Computed values

HSE06@PBE run on TaNbO5 [Cm] finished: calculated band gap = 4.7 eV
DFT (PBEsol) run on F3 Li1 Ta1 [R-3] (remark: doubtful) finished: hole mass (harmonic mean over directions) = 0.224 m_e
PET-OMat-S (machine-learned potential) run on Ag1 Cr1 S2 [R3m], biaxial ε_∥ = +1%, (0001) plane (remark: without LO-TO splitting) finished: top optical phonon = 362 cm⁻¹
MACE-MPA-0 (machine-learned potential) run on Fe3 Mn2 Ni4 Pt1 [P4mm] finished: elastic constant C44 = 114.1 GPa, Poisson's ratio (Hill average) = 0.292, longitudinal speed of sound in a polycrystal = 5.017 km/s, transverse speed of sound in a polycrystal = 2.719 km/s, elastic Debye temperature = 390.6 K
DFT (r2SCAN) run on Cu1 O1 Rb1 [I4/mmm], initial symmetry I4/mmm finished: volume = 22 Å³ per atom [observed: volume = 22.04 Å³/atom (diffraction)]
PET-MAD-S 1.6 (machine-learned potential) run on B1 N3 Sc2 [P4/mmm] (remark: without LO-TO splitting) finished: top optical phonon = 857 cm⁻¹
MACE-MPA-0 (machine-learned potential) run on Ag5 Cu2 In3 [Pm], (001) biaxial strain, ε_∥ = +3%, ε_⊥ = 0 finished: energy relative to the unstrained cell = 12.21 meV/atom, mean in-plane stress, positive in tension = 3.094 GPa
DFT (PBE) run on Si2CGe [P-4m2] finished: energy of formation = 0.3 eV per atom
MACE-MPA-0 (machine-learned potential) run on Mg5HgO6 [Cmmm] finished: shear modulus (Hill average) = 75.92 GPa, Young's modulus (Hill average) = 192.4 GPa, Poisson's ratio (Hill average) = 0.267, longitudinal speed of sound in a polycrystal = 6.648 km/s, transverse speed of sound in a polycrystal = 3.748 km/s, elastic Debye temperature = 563.3 K
DFT (r2SCAN) run on NaAu3S2 [C2/m] finished: volume = 23 Å³ per atom
PET-OMat-S (machine-learned potential) run on Ge1 Hf1 O4 [Cmmm] finished: volume = 11 Å³ per atom [observed: Ge1 Hf1 O4 (I41/a): volume = 10.34 Å³/atom (diffraction)]
MACE-MPA-0 (machine-learned potential) run on hexagonal CdS finished: shear modulus (Hill average) = 14.73 GPa, Young's modulus (Hill average) = 40.33 GPa, elastic constant C11 = 70.67 GPa, elastic constant C12 = 44.94 GPa, elastic constant C13 = 35.32 GPa, elastic constant C33 = 87.73 GPa [observed: shear modulus = 15 GPa (hexagonal, polycrystal, 293 K), Young's modulus = 42 GPa, C11 = 83.1 GPa (wurtzite), C12 = 53.3 GPa (wurtzite), C13 = 47.3 GPa (greenockite, single crystal, 298 K), C33 = 93.8 GPa (hexagonal, class 6mm)]
DFT (PBEsol) run on Ni1 Pd1 Si2 [P2₁/m] finished: volume = 13 Å³ per atom
DFT (PBEsol) run on TiHfS2Se2, sheet finished: energy of formation = -1.2 eV per atom
DFT (PBEsol) run on HfZrTi2N4 [Pmmm], +1.6% biaxial strain in the (010) plane (remark: doubtful) finished: energy relative to the unstrained cell = 10.13 meV/atom
DFT (PBE) run on Nb1 P2 Ta1 [Pmm2], Pmm2 atomic arrangement with 25% mixed pairs finished: density of states within about 0.4 eV of the Fermi level = 0.225 states/eV per atom